Calculated properties

## cubic KBaAlMoO6 [F-43m]
r2SCAN results
shear modulus μ: 104 GPa
Young's modulus: 261 GPa

## tetragonal MgBeSi2As4 [I-4], B_Si center
the study of a defect (r2SCAN, against HSE06's band edges) results
dopant E_form (mid-gap Fermi level): 1.02 eV

## ε-Zn(OH)2
r2SCAN results
average volume per atom: 10 A^3/atom
experimental value: volume 10.72 Å³/atom (298 K, diffraction)

## CsCl-type RbI [Pm-3m]
r2SCAN+rVV10 results
ΔH_f: -1.7 eV per atom
experimental value: RbI (Fm-3m): formation enthalpy -328 kJ/mol (298 K)

## trigonal Ga4Al2O9 [P-3c1]
HSE06 results
computed E_g^dir: 5.73 eV
computed fundamental gap including spin–orbit effects: 5.58 eV
D_calc: 5.72 g cm⁻³
E_compound − E_competing phases: 27 meV per atom

## hexagonal RaPt2 [P6/mmm], (0001)-oriented surface
r2SCAN+rVV10 results
E_vac − E_F: 1.7 eV

## trigonal Mg3Ni2 [P-3m1], (11-20)-oriented surface, ISPIN = 1
r2SCAN results
specific surface energy: 1.0 J/m2

## hcp Cd [P63/mmc]
r2SCAN results
magnetic moment: 0.0 μB per atom

## monoclinic Lu6Hf3N10 [C2/m]
r2SCAN results
ΔH_f: -2.0 eV per atom

## rhombohedral Sr16Ti15PoO48 [R-3]
HSE06 results
average volume per atom: 12 A^3/atom

## monoclinic LiAs5O12 [Pm]
HSE06 results
computed band gap: 4.4 eV

## triclinic Cs12Ag5BiCuV5Te24 [P1]
r2SCAN+rVV10 results
average volume per atom: 39 A^3/atom